Simulation summary

Measurements on Li2 O3 Si1 (Cmc21) find a formation enthalpy of -381.2 kcal/mol, or -2.755 eV/atom (single crystal, 298 K). Li2 O3 Si1 in Cmc21 was studied in r²SCAN, where its formation energy per atom equals -2.75 eV per atom.
Experiment gives Al1 Cl3 (C2/m) a formation enthalpy of -704.6 kJ/mol (298 K). Al1 Cl3 in C2/m was studied in r²SCAN+D4, where its formation energy per atom equals -1.83 eV per atom.
Experiment gives PbCl2 (Pnma) a formation enthalpy of -1.242 eV per atom (at 298 K). Within HSE06+D3, cotunnite (PbCl2) is found to have a formation energy per atom of -1.33 eV per atom.
Within optB86b-vdW, Bi2 Mn1 Te4 in R-3m is found to have a formation energy per atom of -0.17 eV per atom.